Computed values

We ran r2SCAN on SnMgCuAgTe4 (#82) (uniaxial strain ε = -1% along [001]) and found that its volume is 31.7 Å³/atom.

When IrRu5MoW (#38) is calculated with r2SCAN, the electron-phonon coupling constant λ is 0.463 and the electrons' mean free path at 300 K is 6.360 nm.

We ran PET-MAD-S 1.6 (machine-learned potential) on CdMg3Ti8 (#12) and found that its volume is 18.6 Å³/atom.

When AuCa2Sb (#123) is calculated with AM05, the formation energy is -0.85 eV/atom.

When InIrZrMg (#216) is calculated with HISS, the computed band gap is 1.22 eV.

When Al4GaP5 (#119) is calculated with SCAN0, the computed smallest direct gap is 3.267 eV.

We ran PBEsol on Si3GeSn2 (#119) (biaxially strained by +1% in the (001) plane) (remark: doubtful: the gap is so narrow that the bands may be crossed or inverted) and found that its computed smallest direct gap is 0.099 eV.

When ZnHg5Se2Te4 (#156) is calculated with r²SCAN+SOC, the formation energy is -0.29 eV/atom.

When NiFeMn2 (#25) is calculated with LDA, the lowest optical phonon at the zone centre (negative if imaginary) is 147.1 cm⁻¹.

We ran GAM on CaAu2In (P4/mmm) and found that its lowest optical phonon at the zone centre (negative if imaginary) is 45.82 cm⁻¹.

When GaBa2SbO6 (#225) is calculated with PET-OMAD-S (machine-learned potential), the lowest optical phonon at the zone centre (negative if imaginary) is 125.0 cm⁻¹, the mean lattice thermal conductivity at 300 K is 5.588 W/(m K) and the mean lattice thermal conductivity at 300 K with a single isotope of each element is 5.616 W/(m K).

We ran PBEsol on ScNa3O3 (#221) and found that its Poisson's ratio (Hill average) is 0.229, its longitudinal speed of sound in a polycrystal is 7.827 km/s, its transverse speed of sound in a polycrystal is 4.639 km/s and its elastic Debye temperature is 656.1 K.

When Sr2CN2F2 (#164) (uniaxial strain ε = -0.5% along [1-100]) is calculated with PBEsol, the energy relative to the unstrained cell is 0.090 meV/atom and the uniaxial stress, positive in tension is -0.351 GPa.

We ran PBEsol on AlCd2NaS4 (#121) (using the AgCd2AlS4 cell parameters) and found that its static dielectric constant is 7.8.

We ran r²SCAN+rVV10 on GaCo3Sc2 (#166) and found that its density of states within about 0.2 eV of the Fermi level is 1.131 states/eV per atom.

We ran HSE06 on SrCaCl2 (R-3m) and found that its bulk modulus is 24 GPa.

When CuTiGe (I4/mmm) is calculated with PBEsol, the elastic constant C33 is 289.0 GPa, the elastic constant C44 is 68.63 GPa, the Drude plasma energy (mean over directions) is 3.754 eV, the Drude plasma energy (in the basal plane) is 3.969 eV, the Drude plasma energy (along c) is 3.281 eV and the resistivity times mean free path, ρλ (mean over directions) is 17.12 10⁻¹⁶ Ω m².

We ran mBEEF on NiO (R-3m) (-1% uniaxial strain along [1-100]) and found that its volume is 9.1 Å³/atom. In the lab, unstrained NiO (Fm-3m) shows a volume of 9.12 Å³/atom (diffraction).

When Ga3InSbAs3 (#38) is calculated with r2SCAN, the volume is 25.6 Å³/atom.

When ZnAgRbS2 (#15) is calculated with BEEF-vdW, the hole mass (harmonic mean over directions) is 0.407 m_e.

We ran r2SCAN on CsRb2NbSe3Te (Cm) (+3% uniaxial strain along [010], other dimensions held) (remark: without LO-TO splitting) and found that its highest zone-center phonon frequency is 318 cm-1.

When Ga2STe2 (#44) is calculated with r2SCAN, the shear modulus (Hill average) is 18.68 GPa, the Young's modulus (Hill average) is 45.24 GPa, the Poisson's ratio (Hill average) is 0.211, the longitudinal speed of sound in a polycrystal is 3.240 km/s and the transverse speed of sound in a polycrystal is 1.961 km/s.

We ran PBEsol+D3(BJ) on antifluorite dimagnesium silicide (+2% biaxial strain parallel to (111), zero out-of-plane strain) and found that its lowest optical phonon at the zone centre (negative if imaginary) is 277.7 cm⁻¹.

When TiGeSi2O8 (#71) (biaxially strained by +0.8% in the (001) plane) is calculated with HSE06, the computed smallest direct gap is 3.497 eV.